DFT results

With r2SCAN meta-GGA, we obtain for Al2Au2SrBa2O5 in P1, triclinic a V/N of 19.3 Å^3/atom.
With r2SCAN meta-GGA, we obtain for ScTi2B4N in R3m a V/N of 9.2 Å^3/atom.
Calculations on ReWO4 in P21212, orthorhombic with r²SCAN+U yield a V/N of 10.7 Å^3/atom.
Experiment gives HfN (Fm-3m) a volume of 11.53 Å³/atom (diffraction). Calculations on HfN in P63/mmc, hexagonal with r2SCAN meta-GGA yield a V/N of 11.6 Å^3/atom.
Calculations on 1T-SiTe2 with rev-vdW-DF2 yield a V/N of 27.6 Å^3/atom.
With r2SCAN meta-GGA, we obtain for ScMgS2 in R-3m, rhombohedral a V/N of 17.7 Å^3/atom.
Calculations on TlInF6 in R-3 with r2SCAN meta-GGA yield a V/N of 15.2 Å^3/atom.
Calculations on RhIn3 in P63/mmc with DFT (PBEsol) yield a V/N of 20.2 Å^3/atom.
Calculations on SnSb4As3 in R3m, rhombohedral with r2SCAN meta-GGA yield a V/N of 27.7 Å^3/atom.
Experiment gives ThS (Fm-3m) a volume of 22.93 Å³/atom (diffraction). Calculations on ThS in P63/mmc, hexagonal with r2SCAN meta-GGA yield a V/N of 23.9 Å^3/atom.
Calculations on Cu2Pb5Se6 in P4mm, tetragonal with HSE06 hybrid DFT yield a V/N of 27.3 Å^3/atom.
Calculations on Al5Ir2Rh3 in R-3m, rhombohedral with r2SCAN meta-GGA yield a V/N of 13.3 Å^3/atom.
With r2SCAN meta-GGA, we obtain for HgCu2SiTe4 in I-4, tetragonal a V/N of 28.1 Å^3/atom.
With r²SCANh, we obtain for Rb3LuGe2O7 in P63/mmc a V/N of 17.1 Å^3/atom.
With r2SCAN meta-GGA, we obtain for Sc2BiCsO6 in R-3, rhombohedral a V/N of 19.4 Å^3/atom.
Calculations on CrTl2LiF6 in R-3m, rhombohedral with r2SCAN meta-GGA yield a V/N of 14.2 Å^3/atom.
Calculations on PF3 in P213 with HSE06+D3 yield a V/N of 19.1 Å^3/atom.
Experimentally, GeS2 (I-42d) has a volume of 22.88 Å³/atom (diffraction). Calculations on GeS2 in Pmc21 with r²SCAN+rVV10 yield a V/N of 23.0 Å^3/atom.
With r²SCAN+rVV10, we obtain for OsTeSe in P21/c, monoclinic a V/N of 20.0 Å^3/atom.
Calculations on Ti3Mg6O5N4 in P-3m1, trigonal with r2SCAN meta-GGA yield a V/N of 9.4 Å^3/atom.
With r²SCAN+rVV10, we obtain for ordered Mg0.375Cd0.625Sb in P1, triclinic a V/N of 28.6 Å^3/atom.
Calculations on SnZrSi2Se6 in P-31c, trigonal with r²SCAN+rVV10 yield a V/N of 26.2 Å^3/atom.
Calculations on MnNiAs in P4/nmm with r2SCAN meta-GGA yield a V/N of 13.9 Å^3/atom.
Calculations on Bi8Cu3LiTe2 in P3m1, trigonal with r²SCAN+rVV10 yield a V/N of 29.1 Å^3/atom.
Calculations on GaK6CsAs2 in C2/m, monoclinic with r2SCAN meta-GGA yield a V/N of 55.2 Å^3/atom.
With r2SCAN meta-GGA, we obtain for NbInO3 in P1, triclinic (spin polarization neglected) a V/N of 15.1 Å^3/atom.
Calculations on Co4Li3Si8 in Pm-3m, cubic with DFT (PBEsol) yield a V/N of 11.1 Å^3/atom.
Calculations on SrLiS in P4/nmm, tetragonal with r2SCAN meta-GGA yield a V/N of 27.8 Å^3/atom.
With r²SCANh, we obtain for Zn3TeS2 in Cc, monoclinic a V/N of 22.3 Å^3/atom.
With r2SCAN meta-GGA, we obtain for ZrBeB in P63/mmc a V/N of 11.7 Å^3/atom.
Calculations on Ag2Pb2Te2S in R-3m with r²SCAN+rVV10 yield a V/N of 27.3 Å^3/atom.
Calculations on Ta2CaO4 in Pbcm, orthorhombic with r2SCAN meta-GGA yield a V/N of 12.5 Å^3/atom.